{"formula": "BN", "sg": "Fmm2", "measured": "BN (hexagonal layered, P63/mmc): smallest direct gap 6.36 eV (film, 300 K, photocurrent excitation spectroscopy)", "xc": "GW (G₀W₀@PBEsol)", "theoretical lowest direct band-gap energy E_dir [eV]": 6.239}
{"formula": "marcasite-type RuP2", "sg": "Pnnm", "measured": "volume 14.42 Å³/atom (diffraction)", "xc": "MACE-MPA-0 (machine-learned potential)", "average volume per atom [A^3/atom]": 14.7}
{"formula": "Y2HfGeO7", "sg": "Cm", "case": "ε = +1.6% along [010], all other strain components zero", "xc": "DFT (PBEsol)", "⟨d_NN⟩ [Å]": 1.914, "shortest Ge–neighbor distance in the first coordination shell [Å]": 1.750, "maximum first-shell bond length around germanium [Å]": 1.806}
{"formula": "HfPt2Se6", "sg": "P-3m1", "case": "-1% uniaxial strain along [1-100]", "xc": "PBE+D3(BJ)", "unit cell dimension a [Å]": 3.711, "c-axis lattice parameter [Å]": 16.09, "mass per unit volume [g/cm^3]": 8.967, "⟨d_NN⟩ [Å]": 2.561, "shortest Hf–neighbor distance in the first coordination shell [Å]": 2.667, "maximum first-shell bond length around hafnium [Å]": 2.675}
{"formula": "ordered Hf0.5Zr0.5N", "sg": "P4/nmm", "case": "(001) biaxial strain, ε = +2%", "xc": "PW91", "density of states within about 0.2 eV of the Fermi energy [states/eV per atom]": 0.321}
{"formula": "Co2PI", "sg": "R-3m", "xc": "MACE-MPA-0 (machine-learned potential)", "single-crystal elastic constant C44 [GPa]": 22.43, "ν (Hill average)": 0.307, "longitudinal wave speed c_L in a polycrystal [km/s]": 4.341, "speed of sound (shear waves, polycrystal) [km/s]": 2.291, "Debye temperature from elastic wave velocities [K]": 301.1}
{"formula": "VTaO4", "sg": "Cmmm", "xc": "DFT (PBE)", "theoretical VBM–CBM gap [eV]": 0.00}
{"formula": "CaTaFe4", "sg": "F-43m", "case": "(001) biaxial strain, ε = +1%", "xc": "DFT (PBEsol)", "theoretical VBM–CBM gap [eV]": 0.00}
{"formula": "wurtzite CdS", "sg": "P63mc", "case": "at 2 GPa", "measured": "CdS (wurtzite, P63mc) at ambient pressure: electronic permittivity 5.4, refractive index 2.529", "xc": "DFT (PBEsol)", "remark": "doubtful", "average ε_∞": 6.244, "direction-averaged n(0)": 2.499}
{"formula": "Hf3Al3C5", "sg": "P6_3/mmc", "xc": "r2SCAN meta-GGA", "ΔH_f [eV/atom]": -0.77}
{"formula": "Fe2PtNi", "sg": "I4/mmm", "xc": "PET-OMat-S (machine-learned potential)", "lowest zone-center optical phonon frequency (negative if imaginary) [cm^-1]": 155.9}
{"formula": "InGa2Al3P6", "sg": "Pm", "case": "+1.5% biaxial strain in the (010) plane", "xc": "DFT (PBEsol)", "unit cell dimension a [Å]": 5.593, "unit-cell edge length b [Å]": 3.872, "c-axis lattice parameter [Å]": 11.92, "mass per unit volume [g/cm^3]": 3.351, "⟨d_NN⟩ [Å]": 2.391, "shortest Ga–neighbor distance in the first coordination shell [Å]": 2.376}
{"formula": "Ba2TiSnO6", "sg": "Fm-3m", "case": "(001) biaxial strain, ε = +1.2%", "xc": "rigid-ion Morse (force field)", "remark": "without LO-TO splitting", "highest-frequency Γ mode without LO–TO splitting [cm^-1]": 784}
{"formula": "Mg6S3Se2Te", "sg": "Cm", "xc": "r2SCAN meta-GGA", "conduction-band effective mass [m0]": 0.25}
{"formula": "kesterite Cu2ZnSnSe4", "sg": "I-4", "case": "external pressure of 2 GPa", "measured": "Cu2ZnSnSe4 (I-4) at ambient pressure: density 5.67 g/cm³; Cu2ZnSnSe4 (tetragonal, I-4): a = 5.695, c = 11.348 Å (single crystal, grown by chemical transport)", "xc": "DFT (PBE)", "unit cell dimension a [Å]": 5.706, "c-axis lattice parameter [Å]": 11.40, "mass per unit volume [g/cm^3]": 5.610, "⟨d_NN⟩ [Å]": 2.442, "shortest Zn–neighbor distance in the first coordination shell [Å]": 2.465, "maximum first-shell bond length around zinc [Å]": 2.465}
{"formula": "sillimanite (Al2SiO5)", "case": "(100) biaxial strain, ε = -0.8%", "measured": "unstrained Al2SiO5 (Pnma): band gap 9.1 eV (single crystal, XPS valence edge plus core-level electron energy loss onset)", "xc": "HSE06@PBE", "theoretical VBM–CBM gap [eV]": 7.17}
{"formula": "BaGeO3", "sg": "Amm2", "xc": "AM05", "directional harmonic mean hole mass ⟨1/m_h*⟩⁻¹ [m0]": 1.594, "VRH shear modulus G [GPa]": 33.33, "VRH-averaged elastic modulus E [GPa]": 85.75, "ν (Hill average)": 0.286, "longitudinal wave speed c_L in a polycrystal [km/s]": 4.297}
{"formula": "Na6AsPSe8", "sg": "P-4", "case": "(001) biaxial strain, ε = -1.5%", "xc": "DFT (PBE)", "theoretical lowest direct band-gap energy E_dir [eV]": 0.705}
{"formula": "FeSi", "sg": "Pm-3m", "measured": "FeSi (cubic B20, P213): highest zone-centre phonon 454 cm⁻¹ (single crystal, 4 K, far-infrared reflectivity)", "xc": "PET-OMat-S (machine-learned potential)", "remark": "without LO-TO splitting", "highest-frequency Γ mode without LO–TO splitting [cm^-1]": 315}
{"formula": "ordered CuIn0.5Al0.5O2", "sg": "P-3m1", "case": "at the lattice parameters of Cu2GaAlO4", "xc": "DFT (PBE)", "remark": "without LO-TO splitting", "highest-frequency Γ mode without LO–TO splitting [cm^-1]": 826}
{"formula": "monoclinic WP2", "case": "uniaxial strain ∥ [010]: +1.5%", "xc": "DFT (PBE)", "density of states within about 0.2 eV of the Fermi energy [states/eV per atom]": 0.296}
{"formula": "2H-SiC", "case": "uniaxial strain ∥ [0001]: -1%", "measured": "unstrained SiC (phase not stated): electron mass 0.6 m_e", "xc": "DFT-LDA", "conduction-band effective mass [m0]": 0.35}
{"formula": "orthorhombic CaCl2", "sg": "Pnnm", "case": "+1.2% biaxial strain in the (010) plane", "measured": "unstrained CaCl2 (Pnnm): band gap 10.5 eV (single crystal, XPS and quantum yield)", "xc": "DFT (PBE)", "remark": "doubtful: the cell may not be fully relaxed", "theoretical VBM–CBM gap [eV]": 5.37}
{"formula": "CeCo3Ag2", "sg": "P6/mmm", "xc": "DFT (PBEsol)", "remark": "doubtful", "unit cell dimension a [Å]": 5.085, "c-axis lattice parameter [Å]": 4.250, "mass per unit volume [g/cm^3]": 9.294, "⟨d_NN⟩ [Å]": 2.621}